Simulation summary

At the r2SCAN level, CaSc5Mn3 (P-1) shows a volume of 23.1 Å³/atom.
At the HSE06 level, Li3AlSiO4(CO3) (P21/m) shows a magnetic moment of 0.00 μB/atom.
According to r2SCAN+U+rVV10, Nb2VO7 (P21/c) has a theoretical band gap of 0.97 eV.
According to r2SCAN, the (101) surface plane of chalcopyrite copper aluminum telluride has a surface energy of 0.43 J/m2.
According to r2SCAN, Sc2Ta3Ir5 (P21/m) has an energy above competing phases of 18 meV/atom and a states at Fermi level of 0.40 per eV per atom.
At the r2SCAN+rVV10 level, TlTaS3 (Pnma) shows a volume of 23.0 Å³/atom. Measurements on it find a volume of 22.97 Å³/atom (diffraction).
At the HSE06 level, Sb5B24O2N22Br6F (P1) shows a theoretical least direct gap of 1.19 eV.
According to r2SCAN+U, FeMoF7 (Imma) has a theoretical least direct gap of 0.93 eV.
According to r2SCAN, Ga3Al2N5 (Cmc21) has an energy above competing phases of 3 meV/atom.
According to r2SCAN, CoPdAs (P-62m) has a logarithmic mean energy of the phonons that couple in r2SCAN of 17.0 meV and a product of λ and the phonons' mean square energy in r2SCAN of 66 meV².
According to r2SCAN, Ba2Mg3O5 (Immm) has a formation energy of -2.74 eV/atom.
According to r2SCAN, TiRu2O6 (I4/mmm) has a formation energy of -1.69 eV/atom.
According to HSEsol, CsBe(SO4)F (P213) has a magnetic moment of 0.00 μB/atom.
According to r2SCAN, W2Fe3Ge (P63/mmc) has a self-consistent anisotropy field in r2SCAN of -33.9 T, a self-consistent magnetic hardness κ in r2SCAN of 0.00, a self-consistent bound on the energy product in r2SCAN of 0 kJ/m³ and a magnetisation μ0M in r2SCAN of 1.13 T.
According to r2SCAN, LiSrCuO2 (C2/c) (treated as non-magnetic) has a volume of 13.5 Å³/atom.
At the r2SCAN+rVV10 level, LiZnIn3Bi4 (P3m1) shows a formation energy of -0.03 eV/atom.
At the r2SCAN+rVV10 level, Ta2VBi (P4/nmm) shows a formation energy of 0.05 eV/atom.
According to r2SCAN+rVV10, GaMoSbSe5 (P-1) has a volume of 24.6 Å³/atom.
According to r2SCAN+rVV10, CuHfSnO5 (P21/c) has a theoretical band gap of 1.17 eV.
At the r2SCAN level, Re2BeSi3 (Amm2) shows a formation energy of -0.44 eV/atom.
According to r2SCAN+rVV10, Cu4AlP2 (Cm) has a formation energy of -0.04 eV/atom.
At the optB86b-vdW level, TlAuSe (Cmcm) shows a volume of 28.6 Å³/atom.
According to r2SCAN+D4, ZrIBr (R3m) (remark: the crystal is unstable) has an energy to give off solid I of 1.36 eV per I atom.
According to r2SCAN, InIrO (P-3) has a volume of 14.4 Å³/atom.
At the r2SCAN+rVV10 level, the (0001) surface plane of CsRb2I2 (P-3m1) shows a surface energy of 0.17 J/m2.
According to r2SCAN, B22C7 (P1) has a shear modulus of 245 GPa and a Young's modulus of 556 GPa.
At the r2SCAN+DMFT at 600 K with a fixed double counting level, NbMn2GaC2 (P63/mmc) (double counting: fixed, bands: r2scan, kelvin: 600) shows a magnetic ions' share of the states at the poorer edge of the gap by DMFT, taken as 0 if there is no gap or a wide band sets it of 0.00 %.
According to r2SCAN+U, the (11-1) surface plane of Ti2TaO6 (C2/m) has a surface energy of 1.08 J/m2.
At the r2SCAN level, the (001) surface plane of MnPd (P21/c) shows a surface energy of 1.63 J/m2.
According to r2SCAN, the (210) surface of RuSb (Pnma) has a work function of 4.75 eV.
According to r2SCAN+rVV10, PdGaS3 (P2/m) has a magnetic moment of 0.00 μB/atom.
At the r2SCAN level, Sr18Ni6O29 (Pmmm) shows a density of 5.36 g/cm³, an energy above competing phases of 31 meV/atom, a cohesive energy of 5.09 eV/atom and a states at Fermi level of 0.14 per eV per atom.